When hexagonal scandium monosulfide (P63/mmc, #194) is calculated with PET-MAD-S 1.6 (machine-learned potential), the ΔH_f is -2.1 eV atom⁻¹. Experimentally, ScS (Fm-3m) has a formation enthalpy of -413 kJ/mol, or -2.14 eV/atom (powder, 298 K, mass-loss Knudsen effusion). When a neutral La-on-Ca antisite in rhombohedral TaLaCa2O6 (R-3, #148) (30-atom supercell, elemental reference states) is calculated with r²SCAN+D3(BJ)-ATM, the defect formation energy is 0.5 eV. When the (110) surface plane of tetragonal Ir2HfSc (P4/mmm, #123) (slab thickness = 4.4 Å) is calculated with HSE06, the calculated band gap is 0.0 eV. We ran LDA on the (100) surface plane of monoclinic Ru3Cu2O8 (C2/m, #12) (slab thickness = 9.4 Å) and found that its net spin moment is 0.1 μB per atom. We ran PET-MAD-S 1.6 (machine-learned potential) on tetragonal Zn3AuIr2 (P4/mmm, #123) and found that its elastic stiffness c44 is 78.07 GPa, its Poisson's ratio (Voigt–Reuss–Hill average) is 0.323, its polycrystalline longitudinal sound velocity is 4.169 km s⁻¹, its polycrystalline transverse sound velocity is 2.133 km s⁻¹ and its Debye temperature from elastic constants is 294.2 K. We ran HSE06 on the (100) surface of TiPt7 (I4/mmm) (3.9 Å film) and found that its calculated band gap is 0.0 eV. When a two-dimensional crystal of monoclinic Pt2HfS3Se3 (Cm, #8) (3 ML) is calculated with rVV10, the electron effective mass is 0.67 m0. We ran r2SCAN on Cu on the Pd site (13-fold site) in orthorhombic Pd3B (Pnma, #62) (1 of 24 replaced) and found that its energy of substitution is 0.4 eV.